First-principles data

At the AM05 level, CsZnBiF6 (space group P312) shows a cell volume per atom of 21 A^3/atom.

At the OFR2 level, beta-ZrSi (space group Cmcm) shows a cell volume per atom of 17 A^3/atom. In the lab, it shows a volume of 17.49 Å³/atom (diffraction).

At the HSE06 level, ordered Cd₀.₅Mg₀.₅Te (space group #123) shows a cell volume per atom of 27 A^3/atom.

According to MACE-MPA-0 (machine-learned potential), LaNiCuGa (space group R3m) (-3% uniaxial strain along [1-100]) has a cell volume per atom of 19 A^3/atom.